According to DFT-HSE06, rhombohedral TiBaO3 (R3m, No. 160) has a volume of 12.9 Å³/atom. In the lab, it shows a volume of 12.84 Å³/atom (diffraction). According to DFT-r2SCAN, AlCoNb (P4122, No. 91) has a volume of 14.2 Å³/atom. According to DFT-r2SCAN, BeS (P21, No. 4) has a volume of 15.3 Å³/atom. According to r2SCANh, HgCa8Ge15O40 (Pm, No. 6) has a volume of 10.9 Å³/atom. According to DFT-r2SCAN, WMg3O6 (Ia-3, No. 206) has a volume of 10.8 Å³/atom. At the DFT-r2SCAN level, In5IrLa3 (P-62m, No. 189) shows a volume of 26.8 Å³/atom. At the r2SCAN+rVV10 level, AuCs2I5 (I4mm, No. 107) shows a volume of 45.6 Å³/atom. At the r2SCAN+rVV10 level, TlHo3As4O16 (P-4m2, No. 115) shows a volume of 12.8 Å³/atom.